First-principles data

Formula  Symmetry  Case  Functional  Volume [Å³ per atom]  lab value
Se4TiZr  P-4m2  -  PBEsol  22.0  Se4TiZr (P2/m): volume = 23.13 Å³/atom (diffraction)
NbNiSi4  F222  pressure: 6 GPa  PET-MAD-S 1.6 (machine-learned potential)  13.0  -